First-principles data

formula & space group & functional & remark & result & observed \\
\hline
SrMgP2O7 & P21/c, monoclinic & r2SCAN & - & pressure coefficient of the band gap dE_g/dP 65.0 meV/GPa; theoretical derivative of the band gap with respect to ln V -4.32 eV; theoretical rate of change of the minimum vertical gap with the natural logarithm of volume -4.32 eV; bulk modulus B 66.6 GPa & - \\
C4H6ClCuN10 & P2/c, monoclinic & r2SCAN+rVV10 & - & pressure coefficient of the band gap dE_g/dP -212 meV/GPa; theoretical derivative of the band gap with respect to ln V 2.42 eV; theoretical rate of change of the minimum vertical gap with the natural logarithm of volume 2.42 eV; bulk modulus B 11.4 GPa & - \\
RbBi(SeO4)2 & P-3, trigonal & r2SCAN & - & pressure coefficient of the band gap dE_g/dP 14.5 meV/GPa; theoretical derivative of the band gap with respect to ln V -0.22 eV; theoretical rate of change of the minimum vertical gap with the natural logarithm of volume -0.41 eV; bulk modulus B 15.2 GPa & - \\
AsOF & P21, monoclinic & r2SCAN+rVV10 & - & pressure coefficient of the band gap dE_g/dP -24.3 meV/GPa; theoretical derivative of the band gap with respect to ln V 0.27 eV; theoretical rate of change of the minimum vertical gap with the natural logarithm of volume 1.48 eV; bulk modulus B 11.0 GPa & - \\
rock salt ScN & Fm-3m, cubic & r2SCAN & - & pressure coefficient of the band gap dE_g/dP -8.5 meV/GPa; theoretical derivative of the band gap with respect to ln V 1.81 eV; theoretical rate of change of the minimum vertical gap with the natural logarithm of volume 1.86 eV; bulk modulus B 213 GPa & bulk modulus 221 GPa (powder, synchrotron XRD in a diamond anvil cell to 53.9 GPa) \\
C4H6N2O7SSr & P-1, triclinic & r2SCAN+rVV10 & - & pressure coefficient of the band gap dE_g/dP 8.9 meV/GPa; theoretical derivative of the band gap with respect to ln V -0.25 eV; theoretical rate of change of the minimum vertical gap with the natural logarithm of volume -0.33 eV; bulk modulus B 27.8 GPa & - \\
RbAuBr3 & C2/m, monoclinic & r2SCAN+rVV10 & - & pressure coefficient of the band gap dE_g/dP -293 meV/GPa; theoretical derivative of the band gap with respect to ln V 5.30 eV; theoretical rate of change of the minimum vertical gap with the natural logarithm of volume 5.23 eV; bulk modulus B 18.1 GPa & - \\
MgMo2O2(PO4)2 & P1, triclinic & r2SCAN+U & - & pressure coefficient of the band gap dE_g/dP -44.4 meV/GPa; theoretical derivative of the band gap with respect to ln V 3.89 eV; logarithmic volume derivative of the magnetic moment -0.16; bulk modulus B 87.7 GPa & - \\
Ca5Sn2N6 & C2/m, monoclinic & r2SCAN & - & pressure coefficient of the band gap dE_g/dP 23.9 meV/GPa; theoretical derivative of the band gap with respect to ln V -1.92 eV; theoretical rate of change of the minimum vertical gap with the natural logarithm of volume -1.92 eV; bulk modulus B 80.4 GPa & - \\
Ga2GeTe4 & I-4, tetragonal & r2SCAN+rVV10 & - & pressure coefficient of the band gap dE_g/dP -153 meV/GPa; theoretical derivative of the band gap with respect to ln V 4.19 eV; theoretical rate of change of the minimum vertical gap with the natural logarithm of volume 1.83 eV; bulk modulus B 27.4 GPa & - \\
NdMoBO6 & P21/c, monoclinic & r2SCAN & 4f levels left out & pressure coefficient of the band gap dE_g/dP -66.3 meV/GPa; theoretical derivative of the band gap with respect to ln V 5.28 eV; bulk modulus B 79.6 GPa & - \\
ordered Mg0.75Zn0.25Se & P-43m, cubic & r2SCAN+rVV10 & - & pressure coefficient of the band gap dE_g/dP 74.8 meV/GPa; theoretical derivative of the band gap with respect to ln V -4.08 eV; theoretical rate of change of the minimum vertical gap with the natural logarithm of volume -4.08 eV; bulk modulus B 54.5 GPa & - \\
Ba5Mo2O10 & Cc, monoclinic & r2SCAN+U & - & pressure coefficient of the band gap dE_g/dP -11.6 meV/GPa; theoretical derivative of the band gap with respect to ln V 0.87 eV; theoretical rate of change of the minimum vertical gap with the natural logarithm of volume 0.46 eV; logarithmic volume derivative of the magnetic moment 0.38; bulk modulus B 74.9 GPa & - \\
SrCaSb & I4/mmm, tetragonal & r2SCAN+rVV10 & - & pressure coefficient of the band gap dE_g/dP -71.9 meV/GPa; theoretical derivative of the band gap with respect to ln V 2.61 eV; theoretical rate of change of the minimum vertical gap with the natural logarithm of volume 1.74 eV; bulk modulus B 36.3 GPa & - \\
SrAgScTe2Se & Cmcm, orthorhombic & r2SCAN+rVV10 & - & pressure coefficient of the band gap dE_g/dP -45.7 meV/GPa; theoretical derivative of the band gap with respect to ln V 2.24 eV; theoretical rate of change of the minimum vertical gap with the natural logarithm of volume 1.74 eV; bulk modulus B 49.1 GPa & - \\
La3TiSe6 & Cmc21, orthorhombic & r2SCAN+rVV10 & - & pressure coefficient of the band gap dE_g/dP -1.3 meV/GPa; theoretical derivative of the band gap with respect to ln V 0.07 eV; theoretical rate of change of the minimum vertical gap with the natural logarithm of volume 0.97 eV; logarithmic volume derivative of the magnetic moment 0.18; bulk modulus B 51.7 GPa & - \\
Ca2ScWO6 & C2/m, monoclinic & r2SCAN+U & - & pressure coefficient of the band gap dE_g/dP -7.2 meV/GPa; theoretical derivative of the band gap with respect to ln V 1.19 eV; theoretical rate of change of the minimum vertical gap with the natural logarithm of volume 1.02 eV; logarithmic volume derivative of the magnetic moment 0.26; bulk modulus B 167 GPa & - \\
C12H8Eu2N4O14 & C2/c, monoclinic & r2SCAN+rVV10 & - & pressure coefficient of the band gap dE_g/dP 26.5 meV/GPa; theoretical derivative of the band gap with respect to ln V -0.68 eV; theoretical rate of change of the minimum vertical gap with the natural logarithm of volume -0.65 eV; logarithmic volume derivative of the magnetic moment 0.05; bulk modulus B 25.5 GPa & - \\
AgSiBO4 & I-4, tetragonal & r2SCAN & - & pressure coefficient of the band gap dE_g/dP 5.0 meV/GPa; theoretical derivative of the band gap with respect to ln V -0.68 eV; theoretical rate of change of the minimum vertical gap with the natural logarithm of volume -1.69 eV; bulk modulus B 136 GPa & - \\
Ag2NiAlF7 & Imma & r2SCAN+U & - & pressure coefficient of the band gap dE_g/dP -19.1 meV/GPa; theoretical derivative of the band gap with respect to ln V 1.72 eV; theoretical rate of change of the minimum vertical gap with the natural logarithm of volume 1.60 eV; logarithmic volume derivative of the magnetic moment -0.01; bulk modulus B 90.0 GPa & - \\
BaSnP2Se8 & P-3, trigonal & r2SCAN+rVV10 & - & pressure coefficient of the band gap dE_g/dP -33.1 meV/GPa; theoretical derivative of the band gap with respect to ln V 1.12 eV; theoretical rate of change of the minimum vertical gap with the natural logarithm of volume 0.92 eV; bulk modulus B 33.7 GPa & - \\
beta-CaB4O7 & - & r2SCAN & - & pressure coefficient of the band gap dE_g/dP 32.2 meV/GPa; theoretical derivative of the band gap with respect to ln V -4.62 eV; theoretical rate of change of the minimum vertical gap with the natural logarithm of volume -3.90 eV; bulk modulus B 144 GPa & - \\
C6H6N2OS2 & P21 & r2SCAN+rVV10 & - & pressure coefficient of the band gap dE_g/dP -103 meV/GPa; theoretical derivative of the band gap with respect to ln V 1.36 eV; theoretical rate of change of the minimum vertical gap with the natural logarithm of volume 1.30 eV; bulk modulus B 13.2 GPa & - \\
Ba2MgFe2B2P4O18 & P1 & r2SCAN+U & - & pressure coefficient of the band gap dE_g/dP -22.5 meV/GPa; theoretical derivative of the band gap with respect to ln V 2.10 eV; logarithmic volume derivative of the magnetic moment 0.05; bulk modulus B 93.6 GPa & - \\